Calculated properties

Calculations on wurtzite MgTe (P63mc) (-4.5% biaxial strain in the (0001) plane, other dimensions held) with GW (G0W0@PBE) yield a computed minimum direct energy gap of 3.997 eV. Experimentally, unstrained MgTe (β, wurtzite, P63mc) has a band gap of 3.49 eV (direct).

Calculations on Na3VO4 (I-42m) (+2.4% biaxial strain in the (001) plane) with GW (G0W0@PBE) yield a computed minimum direct energy gap of 6.691 eV.

With WC, we obtain for YSc2In2N5 (Imm2) (+1.6% biaxial strain in the (001) plane) a computed minimum direct energy gap of 1.420 eV.

Calculations on magnesium germanium nitride (R-3m, no. 166) ([0001] axis strained uniaxially by +1.6%) with PBE+D2 yield a computed minimum direct energy gap of 2.588 eV. In the lab, MgGeN2 (Pna21) shows a band gap of 4.28 eV (film, optical transmittance).

With PBE, we obtain for zinc-blende gallium monophosphide a computed minimum direct energy gap of 1.597 eV. As measured, it has a smallest direct gap of 2.76 eV (E0 transition).

Calculations on rhombohedral bismuth iron oxide (+2.25% (0001) biaxial strain) with TPSS yield a computed minimum direct energy gap of 1.153 eV.

Calculations on Pb3F5Br (Cmc21, no. 36) (external pressure of 4.5 GPa) with SCAN yield a computed minimum direct energy gap of 4.087 eV.

Calculations on W4S3Se5 (Cm) (Cm order with 45% unlike pairs) with PBE0@PBE yield a computed minimum direct energy gap of 2.486 eV.

Calculations on thallium bismuth ditelluride (R-3m, no. 166) with PW91 yield a computed minimum direct energy gap of 0.484 eV.

Calculations on ZrHfS4 (P-4m2, no. 115) with HSE06@PBE yield a computed minimum direct energy gap of 1.872 eV.

With HSE06@PBE, we obtain for LiAlSn2O6 (R3, no. 146) (+1.2% (0001) biaxial strain) a computed minimum direct energy gap of 4.172 eV.

Calculations on Cu2InGaO4 (P-3m1) with PBEsol yield a computed minimum direct energy gap of 0.983 eV.

With PBE, we obtain for BST 50/50 (Fm-3m, no. 225) ([111] axis strained uniaxially by +0.75%) a computed minimum direct energy gap of 1.800 eV. Experiment gives BaSrTi2O6 (alloy, Pm-3m) a smallest direct gap of 3.96 eV (film, optical transmittance).

Calculations on Hf2SiN4 (I-42d, no. 122) (+2.4% (001) biaxial strain) with PBE0@PBE yield a computed minimum direct energy gap of 3.623 eV.

With mBJ, we obtain for lead zirconate titanate 50/50 (P4/mmm, no. 123) (in the Ba2ZrTiO6 lattice) a computed minimum direct energy gap of 3.052 eV.

With PBE, we obtain for GeTe3O (Cm, no. 8) (remark: doubtful: the gap is so narrow that the bands may be crossed or inverted) a computed minimum direct energy gap of 0.253 eV.